Computed values

* Br4 H4 O1 S3 Zr4 (space group R3m): SevenNet-l3i5+D3(BJ) (machine-learned potential) enthalpy of formation -1.41 eV/atom
* Ba3 Ga2 (space group C2/c): rev-vdW-DF2 (remark: doubtful: it includes the strain energy of another functional's geometry) enthalpy of formation -0.39 eV/atom
* Cu1 Si1 Zr1 (space group Pnma): r2SCAN+SOC (remark: doubtful: it includes the strain energy of another functional's geometry) enthalpy of formation -0.71 eV/atom
* C1 S2 V2 (space group P-3m1), nanosheet, 1-layer-thick film: r2SCAN+D3(BJ) enthalpy of formation -0.88 eV/atom
* H6 Mg2 Sr1 (space group P-31m): GGA-PBEsol enthalpy of formation -0.32 eV/atom
* In1 Sc1 Zr4 (space group Cmmm): GGA-PBEsol enthalpy of formation -0.19 eV/atom
* MnFePtNi3 (space group P4mm): SOGGA (remark: doubtful: it includes the strain energy of another functional's geometry) enthalpy of formation 0.00 eV/atom
* Al3 Fe1 Ni4 (space group Cmmm): PET-OMat-S (machine-learned potential) (remark: not the ground state) enthalpy of formation -0.49 eV/atom
* Br3 Cs1 Pd1 (space group C2/c): GGA-PBEsol enthalpy of formation -1.07 eV/atom
* Ba2 Nb2 O8 Pb1 (space group R-3m): MACE-MPA-0 (machine-learned potential) enthalpy of formation -2.66 eV/atom
* RbI3 (space group Pnma): r2SCAN+D4+SOC (remark: doubtful: it includes the strain energy of another functional's geometry) enthalpy of formation -1.15 eV/atom; vs experiment: formation enthalpy = -346.4 kJ/mol (298.15 K, National Bureau of Standards evaluation of solid-state cell and decomposition-pressure data)
* C2 Hf3 (space group R-3m): GGA-PBEsol enthalpy of formation -0.84 eV/atom
* SrCa3Pd4Cu2Ge6 (space group Cm): PET-OMat-S (machine-learned potential) enthalpy of formation -0.60 eV/atom
* Mn1 Ta2 W1 (space group P4/mmm): HSE (remark: doubtful: it includes the strain energy of another functional's geometry) enthalpy of formation 0.21 eV/atom
* ordered Mg0.4Cd0.6Te (space group R3m): PBEsol+D3 (remark: doubtful: it includes the strain energy of another functional's geometry) enthalpy of formation -0.48 eV/atom
* Ag2 Ca1 Ga1 S4 (space group I-42m): LDA (remark: doubtful: it includes the strain energy of another functional's geometry) enthalpy of formation -0.87 eV/atom